Computed values

GFN1-xTB (tight binding) gives W3MoS4Se4 in P3m1 an average volume per atom of 18.0 Å^3/atom.

GGA-PBE predicts that Na2OSe in P31m, #157 has a directionally averaged hole effective mass (harmonic mean) of 2.190 m_e.

MACE-MPA-0 (machine-learned potential) predicts that Fe3GaO6 in R3, #146 has a bulk modulus of 154 GPa.

GGA-PBEsol predicts that CoGePd in P63/mmc, #194 (remark: not the ground state) has a near-Fermi-level density of states (DOS, window half-width ≈ 0.2 eV) of 0.833 states/eV per atom.

LDA predicts that As2OSr4 in I4/mmm, #139 has a calculated smallest direct gap of 1.115 eV.

PET-OMat-S (machine-learned potential) gives beta-Al2Ca3N4 (-1% axial strain in the [001] direction) an average volume per atom of 13.5 Å^3/atom. As measured, unstrained Al2Ca3N4 (C2/c) has a volume of 13.42 Å³/atom (293 K, diffraction).

GGA-PBE gives CdPbSSe in Cm, #8 an avg. NN distance at the Pb site (4 neighbors) of 2.953 Å.

GGA-PBE gives CaO6PbSn2 in P4/mmm, #123 (remark: doubtful) a directionally averaged hole effective mass (harmonic mean) of 1.764 m_e.

EAM (force field) gives PdAu3 in C2/m (+1.6% biaxial strain in the (100) plane) an elastic strain energy of 5.070 meV per atom and a mean biaxial stress (tension positive) of 2.958 GPa.

GGA-PBEsol predicts that Au in Fm-3m has an a-axis length of 4.081 Å, a density of 19.25 g/cm^3, a ⟨d_NN⟩ of 2.885 Å, a min. Au–1NN distance of 2.885 Å and a maximum distance from Au to its first-shell neighbors of 2.885 Å. As measured, Au (Fm-3m) has a = 4.078 Å (fcc, 298 K) and a density of 19.3 g/cm³ (fc cubic, 293 K).

PET-MAD-S 1.6+D3(BJ) (machine-learned potential) predicts that WSSe in P-6m2 has an average volume per atom of 19.3 Å^3/atom.

SevenNet-0 (machine-learned potential) predicts that As2Se3V3 in P-62m, #189 has an average volume per atom of 18.4 Å^3/atom.

LDA predicts that MoSSe in P3m1 (+1.5% biaxial strain in the (0001) plane, other dimensions held) has a calculated smallest direct gap of 0.832 eV.

GGA-PBE predicts that Mn3Rh4Si3 in Cmc21, #36 has a net magnetization of 0.00 Bohr magnetons per atom.

SevenNet-0 (machine-learned potential) gives fluorite TiO2 in Fm-3m an average volume per atom of 9.3 Å^3/atom. When TiO2 (P42/mnm) is measured, the volume is 10.38 Å³/atom (diffraction).

r²SCAN predicts that Cd3Mg3O8Zn2 in Pmm2, #25 (-1.5% isotropic strain within the (001) plane) has a directionally averaged hole effective mass (harmonic mean) of 1.916 m_e, an elastic strain energy of 4.553 meV per atom and a mean biaxial stress (tension positive) of -4.373 GPa.

GGA-PBE gives CaFe9Si2 in I41/amd, #141 a net magnetization of 1.56 Bohr magnetons per atom.

r²SCAN predicts that CdCu2O4Sn in P-3m1, #164 (P = 16 GPa) has a net magnetization of 0.07 Bohr magnetons per atom.

GGA-PBE predicts that SnSrHf2O6 in Amm2 (remark: doubtful) has an electron effective mass of 1.11 m_e.

GGA-PBE gives PdPtSi2 in Pmc21, #26 (+3.6% isotropic strain within the (010) plane) a near-Fermi-level density of states (DOS, window half-width ≈ 0.2 eV) of 0.250 states/eV per atom.

GGA-PBEsol gives Ba2ZrRuO6 in Fm-3m a near-Fermi-level density of states (DOS, window half-width ≈ 0.2 eV) of 0.253 states/eV per atom, a spin polarisation near the Fermi level of -88.20 %, a Hill shear modulus of 96.97 GPa, a VRH Young's modulus of 246.1 GPa, an elastic stiffness coefficient c11 of 344.9 GPa and an elastic stiffness coefficient c12 of 93.64 GPa.

PBE+D3(BJ) predicts that ordered SnS1.6Se0.4 in P-3m1, #164 (P-3m1 site ordering, fraction of unlike pairs = 10%) has a formation energy from the elements of -0.51 eV/atom.

LAK gives Al4As2PSb in Pm, #6 (+2.4% axial strain in the [001] direction) a calculated smallest direct gap of 1.271 eV.

GGA-PBEsol predicts that Ag2AlPd in F-43m, #216 has an average volume per atom of 15.5 Å^3/atom.